Calculations on tin silicide (Sn2Si3) in Imm2 with HISS yield a volume per atom of 25.1 Å³/atom.
Calculations on Y3GaO6 in Cmc21 (at 12 GPa) with PBEsol yield a volume per atom of 12.2 Å³/atom.
With PBEsol, we obtain for TiRu4Al3 in I4/mmm a volume per atom of 13.4 Å³/atom.
With PBEsol, we obtain for Zn4BeS3Te2 in R3m (biaxially strained by -1% in the (10-10) plane) a volume per atom of 21.3 Å³/atom.
Experimentally, ScAuGe (P63mc) has a volume of 18.34 Å³/atom (diffraction). With r2SCAN, we obtain for scandium gold germanide (ScAuGe) in F-43m a volume per atom of 20.2 Å³/atom.
Calculations on V2Ru2PtAu3 in Fmmm with PBEsol yield a volume per atom of 14.7 Å³/atom.
Calculations on sodium gold cobalt oxide (Na2AuCoO4) in Cm (biaxially strained by -0.75% in the (100) plane) with r2SCAN+rVV10 yield a volume per atom of 13.2 Å³/atom.
With rMS-RPBEl, we obtain for intermetallic Mg2Y3Lu in P4/mmm a volume per atom of 29.3 Å³/atom.
Calculations on CN2OS2 in P2_12_12_1 (4 GPa) with HSE06+D3(BJ) yield a volume per atom of 14.3 Å³/atom.
Calculations on Ca2SrWO6 in C2/m with r2SCAN+D3(BJ) yield a volume per atom of 13.9 Å³/atom.
With PBEsol, we obtain for tantalum niobium nitride (Ta2NbN3) in P6_3/mmc a volume per atom of 10.6 Å³/atom.
Calculations on intermetallic La4Pd3PtBi4 in P-43m with PBEsol yield a volume per atom of 26.8 Å³/atom.